First-principles data

At the GGA-PBE level, tetragonal Co1 Sb2 Ti5 in I4/mcm (biaxially strained by -1.5% in the (100) plane) shows a V/N of 17.1 Å3/atom.

At the TPSS level, tetragonal C1 N1 Ta1 Zr1 in P4/mmm (+1.6% strain applied along the [001] axis) shows a density of states within about 0.2 eV of the Fermi energy of 0.340 states/eV per atom and a Fermi velocity averaged over the Fermi surface of 8.432 10⁵ m/s.

Experiment gives unstrained GeO2 (rutile, P42/mnm) a band gap of 4.6 eV (single crystal, spectroscopic ellipsometry). At the WC level, rutile GeO2 in P42/mnm (-0.8% uniaxial strain along [100]) shows a theoretical band gap of 1.57 eV.

According to GGA-PBE, monoclinic Co1 Ir1 Si2 in P21 (+2.4% strain applied along the [001] axis) has a unit cell dimension a of 4.561 Å, a lattice parameter b of 4.595 Å, a c-axis length of 4.736 Å, a crystallographic density D_x of 10.28 g cm⁻³, an average nearest-neighbor distance ⟨d_NN⟩ of 2.379 Å and a shortest Si–neighbor distance in the first coordination shell of 2.353 Å.

According to revPBE, WMoN2 in P3m1 (-2% biaxial strain in the (10-10) plane) (remark: doubtful) has a Fermi velocity averaged over the Fermi surface of 3.266 10⁵ m/s and a total energy per atom referenced to zero strain of 11.38 meV/atom.

At the r²SCAN+D4 level, an isolated sheet of In1 S1 (uniaxially strained in-plane by +0.8%, normal to a shortest lattice vector) shows a theoretical E_g (direct) of 2.162 eV.

At the r²SCAN level, hexagonal Ga5 Hg1 in P-6m2 shows a formation energy of 0.17 eV per atom.

According to GGA-PBE, Ta3Mo2C5 in Immm has a unit cell dimension a of 3.123 Å, a lattice parameter b of 4.437 Å, a c-axis length of 15.73 Å, a crystallographic density D_x of 12.10 g cm⁻³, an average nearest-neighbor distance ⟨d_NN⟩ of 2.211 Å and a shortest Ta–neighbor distance in the first coordination shell of 2.208 Å.

At the LDA level, In2AlP2As in Imm2 shows a formation energy of -0.32 eV per atom.

According to LDA, RuAg in R-3m has a net magnetic moment μ of 0.00 μB/atom.

According to LDA, cubic Cs2 I6 Sn1 in Fm-3m (remark: without LO-TO splitting) has a maximum zone-center phonon frequency (no LO-TO splitting) of 165 cm-1.

At the PET-MAD-S 1.6 (machine-learned potential) level, trigonal Al1 Ga1 Sb2 in P3m1 shows a V/N of 29.2 Å3/atom.